Calculated properties

At the GW (G0W0@PBE) level, Ru2GeSi [P21] (remark: doubtful: the k-points may have missed a band edge, or a crossing of bands) shows a theoretical direct gap E_g,dir of 0.448 eV. In the lab, RuSi0.5Ge0.5 (alloy, P213) shows a band gap of 0.2 eV (electrical transport).